{"formula": "C40 WSi2", "xc": "DFT-LDA", "volume [Å³/atom]": 13, "measured": "WSi2 (I4/mmm): volume 13.48 Å³/atom (diffraction)"}
{"formula": "ordered Cd0.5Hg0.5Te", "sg": "P3m1", "case": "at 2 gigapascals", "xc": "DFT (PBE)", "volume [Å³/atom]": 35}